First-principles data

[PET-OMat-S (machine-learned potential)] CuCo3 (space group P-6m2, no. 187): Hill shear modulus = 76.86 GPa, VRH-averaged elastic modulus E = 200.0 GPa, C11 = 291.8 GPa, C12 = 134.4 GPa, C13 = 85.77 GPa, C33 = 311.4 GPa
[PBEsol+D3] Zn2In2S5 (space group R3m), sheet, 1 layer (remark: doubtful): E_vac − E_F = 7.1 eV
[HSE] K2P2O5F2 (space group C2/c), neutral Cu interstitial, 44-atom cell: theoretical max. energy gap near E_F = 4.119 eV, theoretical ε(lowest unoccupied) − ε(highest occupied) = 0.000 eV
[GGA-PBEsol] YCoSb2 (space group P4/nmm): E_f = -0.7 eV atom⁻¹
[r2SCAN+SOC] Y5SiSe5 (space group C2/m, no. 12), (100) surface, 12.1-Å-thick slab: electronic DOS in a window of about ±0.2 eV centered on the Fermi energy = 0.284 states/eV per atom
[DFT-LDA] AlAg6Mg5 (space group C2/m, no. 12), Mg_Ag⁰ (next to 6 Ag, 2 Al and 6 Mg), cell size N_atoms = 24: electronic DOS in a window of about ±0.4 eV centered on the Fermi energy = 0.279 states/eV per atom
[TM] Hf2TaS4Se2 (space group P-3m1), Sb substituting for S (site 2 of 2), 1 in 16: electronic DOS in a window of about ±0.4 eV centered on the Fermi energy = 0.296 states/eV per atom
[r²SCAN] Zr3HfMgN5 (space group Cm, no. 8): average nearest-neighbor distance around Hf (CN = 6) = 2.248 Å, average nearest-neighbor distance around Zr (CN = 6) = 2.278 Å
[HSE] Al6Ni5Pt (space group Pmmm, no. 47), Pt_Al⁰ (next to 6 Al, 6 Ni and 2 Pt), relative to the pure elements, supercell of 24 atoms (remark: doubtful: it includes the strain energy of another functional's geometry): E_f = 0.7 eV
[r2SCAN+SOC] Pd3Y4Ge (space group Pmm2, no. 25): electronic DOS in a window of about ±0.4 eV centered on the Fermi energy = 0.647 states/eV per atom
[r²SCAN] Sc4TiIn5 (space group P4/mmm), (110) surface, 6.6 Å film: E_vac − E_F = 3.9 eV
[optB88-vdW] InMnCsCl6 (space group P312, no. 149), (11-20) surface, 13.1-Å-thick slab (remark: doubtful: it includes the strain energy of another functional's geometry): surface formation energy = 0.3 J/m^2
[HSE] SnNiLaLi (space group F-43m, no. 216): theoretical band gap = 0.6 eV
[HSEsol] La7YCo3 (space group P3): electronic DOS in a window of about ±0.4 eV centered on the Fermi energy = 0.899 states/eV per atom
[HSE] Ti4In3, (0001) film, about 12 Å thick ({0001} on the underlying hexagonal axes), with Zn for the outermost In: electronic DOS in a window of about ±0.2 eV centered on the Fermi energy = 0.522 states/eV per atom
[r²SCAN] Sn3Ti3ZrHf2 (space group Amm2, no. 38): mean atomic volume = 21 Å3/atom
[optB86b-vdW] InHf4Te8 (space group R-3m, no. 166), In_i⁰, relative to the pure elements, supercell of 26 atoms (remark: doubtful: it includes the strain energy of another functional's geometry): E_f = 0.2 eV
[HSE] GaCdNO (space group Pca21, no. 29): cell parameter a = 5.809 Å, lattice parameter b = 6.905 Å, lattice constant c = 5.357 Å, calculated density = 6.559 g/cm3, average distance from each atom to its closest neighbor = 1.988 Å, minimum nearest-neighbour distance = 1.921 Å
[GGA-PBEsol] TaZrSi (space group P4/nmm, no. 129), (100) surface, 9.5-Å-thick slab: electronic DOS in a window of about ±0.2 eV centered on the Fermi energy = 0.847 states/eV per atom
[HSE] scheelite-type CrSrO4, vanadium substituting for Cr, 12.5% V-doped: cell parameter a = 5.210 Å, lattice constant c = 12.38 Å, average nearest-neighbor distance at the 4-coordinate dopant site = 1.697 Å, per-atom volume change ΔV/V_0 = 0.449 %
[BEEF-vdW] Co2Cu2In3Sb3 (space group P3m1, no. 156): theoretical band gap = 0.0 eV
[r²SCAN] ZnCdO2 (space group Pna21, no. 33), (010) surface, 13.7-Å-thick slab: surface formation energy = 1.0 J/m^2
[r²SCAN] ZnB4O7 (space group Cmcm): cell parameter a = 10.83 Å, lattice parameter b = 6.487 Å, lattice constant c = 5.173 Å; vs experiment: a = 10.85, b = 6.489, c = 5.173 Å (on the paper's own axes)
[DFT-LDA] CuIn2Se3Cl (space group P1), neutral Cu vacancy, 35-atom cell: theoretical max. energy gap near E_F = 0.733 eV, theoretical ε(lowest unoccupied) − ε(highest occupied) = 0.000 eV